DFT results

With SevenNet-0 (machine-learned potential), we obtain for Lu₂Si₂O₇ (space group C2/m) a volume per atom of 12.7 Å³ per atom. Experiment gives Lu2Si2O7 (C2/m) a volume of 12.51 Å³/atom (293 K, diffraction).